Simulation summary

We ran PET-OMAD-S+D3(BJ) (machine-learned potential) on SnF4 in No. 139 ((001)-plane biaxial strain: +1.6%) and found that its volume is 13.6 Å³ per atom. Experimentally, unstrained SnF4 (I4/mmm) has a volume of 13.01 Å³/atom (diffraction).

We ran PET-OMAD-S (machine-learned potential) on PdCoSi2 in P21/m (+0.75% uniaxial strain along [100]) and found that its volume is 13.0 Å³ per atom.

When Cs2Ni3P2I2 in No. 42 is calculated with GGA-PBEsol, the volume is 28.4 Å³ per atom.

When HfZr3O8 in I-42m is calculated with GGA-PBEsol, the volume is 11.0 Å³ per atom.

We ran MACE-MPA-0+D3(BJ) (machine-learned potential) on gamma-Si3N4 in Fd-3m and found that its volume is 8.4 Å³ per atom. In the lab, Si3N4 (P63/m) shows a volume of 10.39 Å³/atom (200 K, diffraction).

We ran PBE+D3(BJ) on CrO3 in No. 40 ((010)-plane biaxial strain: -0.8%) and found that its volume is 14.4 Å³ per atom. As measured, unstrained CrO3 (Ama2) has a volume of 14.71 Å³/atom (diffraction).

We ran SevenNet-l3i5 (machine-learned potential) on LaAuSn in No. 186 and found that its volume is 26.6 Å³ per atom.

When YNbO4 in No. 13 ((001)-plane biaxial strain: +2.4%) is calculated with PET-MAD-S 1.6 (machine-learned potential), the volume is 12.6 Å³ per atom. In the lab, unstrained YNbO4 (C2/c) shows a volume of 12.36 Å³/atom (diffraction).

We ran SevenNet-l3i5 (machine-learned potential) on Mg5Zn2O7 in No. 12 and found that its volume is 9.8 Å³ per atom.

When GeTiO4 in Cmmm is calculated with PET-MAD-S 1.6 (machine-learned potential), the volume is 9.9 Å³ per atom.

When ZrCu in P-6m2 is calculated with r²SCAN, the volume is 17.9 Å³ per atom.

When In5GaP6 in P3m1 is calculated with DFT-LDA, the volume is 24.1 Å³ per atom.